Task: estimate the PBE result for ordered LiTa0.5Nb0.5O3 (C2, No. 5) ((001) plane strained biaxially by -1.5%).
Answer: volume 12.1 Å³ per atom

Task: estimate the PBEsol result for LaBrCl2 (Pm, No. 6) (uniaxially strained by +1.5% along [100]).
Answer: volume 27.4 Å³ per atom

As measured, NaV2O5 (Pmmn) has a volume of 12.12 Å³/atom (diffraction).
Q: What does r2SCAN give for NaV2O5 (Pmmn) (started as Pmmn)?
A: The volume is 12.1 Å³ per atom.

Task: estimate the CHGNet 0.3.0 (machine-learned potential) result for RhCu (P-6m2, No. 187) ((0001) plane strained biaxially by -1%).
Answer: volume 13.1 Å³ per atom

Task: estimate the PBE result for Cu2CdSn (P-6m2, No. 187) ((11-20) plane strained biaxially by -1.2%).
Answer: volume 19.0 Å³ per atom

Task: estimate the PBE result for TiSiO4 (P-3m1, No. 164).
Answer: volume 20.6 Å³ per atom

Q: What does rev-vdW-DF2 give for Sn5Cu3O8 (P4mm)?
A: The volume is 16.5 Å³ per atom.

As measured, CaS (Fm-3m) at ambient pressure has a volume of 23.03 Å³/atom (diffraction).
Task: estimate the PBE+D3(BJ) result for rock-salt CaS (Fm-3m) (at 1.5 GPa).
Answer: volume 21.9 Å³ per atom

Q: What does PBEsol give for ScGeSe2I (I-4m2) (-1.6% biaxial strain in the (001) plane)?
A: The volume is 28.7 Å³ per atom.

Experimentally, NaYbS2 (R-3m) has a volume of 21.68 Å³/atom (293 K, diffraction).
Q: What does r2SCAN give for NaYbS2 (R-3m, No. 166)?
A: The volume is 21.6 Å³ per atom.

Task: estimate the LDA result for ordered Sn0.4Si0.6 (Imm2, No. 44) ((100) plane strained biaxially by -0.5%).
Answer: volume 24.8 Å³ per atom

Measurements on CuAlO2 (R-3m) find a volume of 10.04 Å³/atom (diffraction).
Task: estimate the SevenNet-l3i5 (machine-learned potential) result for CuAlO2 (I-42d, No. 122).
Answer: volume 11.4 Å³ per atom

Task: estimate the PBEsol result for In4GaN2As3 (R3m, No. 160).
Answer: volume 21.8 Å³ per atom

Task: estimate the LDA result for ordered Sn0.125Si0.875 (Amm2, No. 38).
Answer: volume 21.2 Å³ per atom

As measured, Ce (Fm-3m) has a volume of 34.37 Å³/atom (diffraction).
Task: estimate the PBEsol result for Ce (Cmcm).
Answer: volume 24.0 Å³ per atom

Q: What does PBEsol give for CeAlGe (I41md, No. 109) (uniaxially strained by +3% along [100])?
A: The volume is 21.8 Å³ per atom.